Simulation summary

PET-OMAD-S+D3(BJ) (machine-learned potential) gives YInN2 (I41/amd) an elastic constant C44 of 106.0 GPa, a Poisson's ratio νH in the Hill approximation of 0.254, a polycrystalline longitudinal sound velocity of 6.441 km s⁻¹, a polycrystalline transverse sound velocity of 3.697 km s⁻¹ and a Debye temperature derived from elastic moduli of 517.5 K.
SevenNet-0 (machine-learned potential) gives YCuInGa4 (P4/mmm) an elastic constant C44 of 6.90 GPa, a Poisson's ratio νH in the Hill approximation of 0.410, a polycrystalline longitudinal sound velocity of 3.315 km s⁻¹, a polycrystalline transverse sound velocity of 1.294 km s⁻¹ and a Debye temperature derived from elastic moduli of 162.8 K.
PET-OMat-S (machine-learned potential) gives tetragonal BaGa2Sb (P4mm, tetragonal) an elastic constant C44 of 17.82 GPa, a Poisson's ratio νH in the Hill approximation of 0.278, a polycrystalline longitudinal sound velocity of 3.132 km s⁻¹, a polycrystalline transverse sound velocity of 1.737 km s⁻¹ and a Debye temperature derived from elastic moduli of 183.4 K.
PET-OMat-S+D3(BJ) (machine-learned potential) gives rhombohedral KSbSe2 (R-3m, rhombohedral) an elastic constant C44 of 26.71 GPa, a Poisson's ratio νH in the Hill approximation of 0.259, a polycrystalline longitudinal sound velocity of 3.817 km s⁻¹, a polycrystalline transverse sound velocity of 2.177 km s⁻¹ and a Debye temperature derived from elastic moduli of 235.6 K.
MACE-MPA-0 (machine-learned potential) predicts that trigonal W2RuCuAl8 (P312, trigonal) has an elastic constant C44 of 67.46 GPa and a Poisson's ratio νH in the Hill approximation of 0.332.
Measurements on ZrB2 (P6/mmm) find a C44 of 248 GPa (hexagonal), a Poisson's ratio of 0.11 (polycrystal) and a Debye temperature of 585 K (calorimetric, low temperature, acoustic modes only convention, low-temperature heat capacity). PET-OMAD-S (machine-learned potential) gives AlB2-type ZrB2 an elastic constant C44 of 222.7 GPa, a Poisson's ratio νH in the Hill approximation of 0.151, a polycrystalline longitudinal sound velocity of 8.885 km s⁻¹, a polycrystalline transverse sound velocity of 5.698 km s⁻¹ and a Debye temperature derived from elastic moduli of 862.7 K.
PET-MAD-S 1.6 (machine-learned potential) gives tetragonal VTa2W3 (P4/mmm, tetragonal) an elastic constant C44 of 69.02 GPa, a Poisson's ratio νH in the Hill approximation of 0.349, a polycrystalline longitudinal sound velocity of 4.185 km s⁻¹, a polycrystalline transverse sound velocity of 2.018 km s⁻¹ and a Debye temperature derived from elastic moduli of 267.3 K.
DFT (PBEsol) gives cubic Hf2MoPd (Fm-3m, cubic) an elastic constant C44 of 73.70 GPa, a Poisson's ratio νH in the Hill approximation of 0.311, a polycrystalline longitudinal sound velocity of 4.588 km s⁻¹, a polycrystalline transverse sound velocity of 2.404 km s⁻¹ and a Debye temperature derived from elastic moduli of 308.9 K.
PET-MAD-S 1.6 (machine-learned potential) predicts that tetragonal CdGa2SnAs4 (I-42m, tetragonal) has an elastic constant C44 of 40.14 GPa, a highest zone-center phonon frequency of the computed cell of 238.8 1/cm, a Poisson's ratio νH in the Hill approximation of 0.277, a polycrystalline longitudinal sound velocity of 4.234 km s⁻¹, a polycrystalline transverse sound velocity of 2.352 km s⁻¹ and a Debye temperature derived from elastic moduli of 264.9 K.
DFT (PBEsol) gives In4P2BiSb (P-4m2) an elastic constant C44 of 25.12 GPa, a Poisson's ratio νH in the Hill approximation of 0.319, a polycrystalline longitudinal sound velocity of 3.648 km s⁻¹, a polycrystalline transverse sound velocity of 1.882 km s⁻¹ and a Debye temperature derived from elastic moduli of 200.9 K.
PET-MAD-S 1.6 (machine-learned potential) predicts that CsPbBiCl6 (P312) has an elastic constant C44 of 6.08 GPa, a Poisson's ratio νH in the Hill approximation of 0.400, a polycrystalline longitudinal sound velocity of 2.069 km s⁻¹, a polycrystalline transverse sound velocity of 0.843 km s⁻¹ and a Debye temperature derived from elastic moduli of 83.60 K.
PET-MAD-S 1.6 (machine-learned potential) gives rhombohedral WSiC2 (R3m, rhombohedral) an elastic constant C44 of 87.56 GPa, a Poisson's ratio νH in the Hill approximation of 0.295, a polycrystalline longitudinal sound velocity of 6.714 km s⁻¹, a polycrystalline transverse sound velocity of 3.619 km s⁻¹ and a Debye temperature derived from elastic moduli of 534.5 K.
Stillinger-Weber (force field) gives Cd3Hg2S4Se (R3m) an elastic constant C44 of 28.71 GPa, a Poisson's ratio νH in the Hill approximation of 0.282, a polycrystalline longitudinal sound velocity of 4.123 km s⁻¹, a polycrystalline transverse sound velocity of 2.273 km s⁻¹ and a Debye temperature derived from elastic moduli of 256.3 K.
MACE-MPA-0 (machine-learned potential) gives PbSi6C2Ge5 (R3m) an elastic constant C44 of 23.95 GPa, a Poisson's ratio νH in the Hill approximation of 0.323, a polycrystalline longitudinal sound velocity of 5.085 km s⁻¹, a polycrystalline transverse sound velocity of 2.598 km s⁻¹ and a Debye temperature derived from elastic moduli of 320.8 K.
MACE-MPA-0 (machine-learned potential) predicts that tetragonal Mg2GeTe4 (I-42m, tetragonal) has an elastic constant C44 of 14.09 GPa, a Poisson's ratio νH in the Hill approximation of 0.314, a polycrystalline longitudinal sound velocity of 2.846 km s⁻¹, a polycrystalline transverse sound velocity of 1.483 km s⁻¹ and a Debye temperature derived from elastic moduli of 149.7 K.
DFT (PBEsol) predicts that LiZrRuBi (F-43m) has an elastic constant C44 of 72.03 GPa, a Poisson's ratio νH in the Hill approximation of 0.307, a polycrystalline longitudinal sound velocity of 4.607 km s⁻¹, a polycrystalline transverse sound velocity of 2.429 km s⁻¹ and a Debye temperature derived from elastic moduli of 313.9 K.
PET-MAD-S 1.6 (machine-learned potential) gives rhombohedral Sc5Al3N8 (R-3m, rhombohedral) an elastic constant C44 of 156.8 GPa, a Poisson's ratio νH in the Hill approximation of 0.195, a polycrystalline longitudinal sound velocity of 10.10 km s⁻¹, a polycrystalline transverse sound velocity of 6.215 km s⁻¹ and a Debye temperature derived from elastic moduli of 943.5 K.
Stillinger-Weber (force field) predicts that rhombohedral CdHg2Zn2Se5 (R3m, rhombohedral) has an elastic constant C44 of 19.51 GPa, a Poisson's ratio νH in the Hill approximation of 0.316, a polycrystalline longitudinal sound velocity of 3.672 km s⁻¹, a polycrystalline transverse sound velocity of 1.904 km s⁻¹ and a Debye temperature derived from elastic moduli of 214.9 K.
MACE-MPA-0 (machine-learned potential) predicts that rhombohedral Ti3NbC2 (R-3m, rhombohedral) has an elastic constant C44 of 22.66 GPa, a Poisson's ratio νH in the Hill approximation of 0.358, a polycrystalline longitudinal sound velocity of 6.473 km s⁻¹, a polycrystalline transverse sound velocity of 3.046 km s⁻¹ and a Debye temperature derived from elastic moduli of 429.1 K.
MACE-MPA-0 (machine-learned potential) predicts that rhombohedral Hg7Se6Te (R3m, rhombohedral) has an elastic constant C44 of 11.97 GPa, a Poisson's ratio νH in the Hill approximation of 0.344, a polycrystalline longitudinal sound velocity of 2.783 km s⁻¹, a polycrystalline transverse sound velocity of 1.356 km s⁻¹ and a Debye temperature derived from elastic moduli of 142.9 K.
EAM (force field) gives tetragonal WMoPd4 (P4/mmm, tetragonal) an elastic constant C44 of 50.52 GPa, a Poisson's ratio νH in the Hill approximation of 0.404, a polycrystalline longitudinal sound velocity of 3.882 km s⁻¹, a polycrystalline transverse sound velocity of 1.561 km s⁻¹ and a Debye temperature derived from elastic moduli of 209.1 K.
SevenNet-l3i5 (machine-learned potential) predicts that tetragonal Ti2PtIn (P4/mmm, tetragonal) has an elastic constant C44 of 54.75 GPa, a Poisson's ratio νH in the Hill approximation of 0.400, a polycrystalline longitudinal sound velocity of 4.264 km s⁻¹, a polycrystalline transverse sound velocity of 1.742 km s⁻¹ and a Debye temperature derived from elastic moduli of 226.2 K.
DFT (PBEsol) predicts that tetragonal LaTiGaGe2 (I-4m2, tetragonal) has an elastic constant C44 of 32.02 GPa, an isotropically averaged Drude plasma energy of 2.027 eV, an unscreened plasma energy in the basal plane of 2.068 eV, a c-axis Drude plasma frequency of 1.943 eV, a (ρλ)_avg over directions of 31.30 10⁻¹⁶ Ω m² and a product of resistivity and electron mean free path in the ab plane of 30.51 10⁻¹⁶ Ω m².
SevenNet-l3i5 (machine-learned potential) predicts that trigonal ZrNbMoN3 (P-3m1, trigonal) has an elastic constant C44 of 87.43 GPa, a Poisson's ratio νH in the Hill approximation of 0.345, a polycrystalline longitudinal sound velocity of 7.196 km s⁻¹, a polycrystalline transverse sound velocity of 3.501 km s⁻¹ and a Debye temperature derived from elastic moduli of 526.8 K.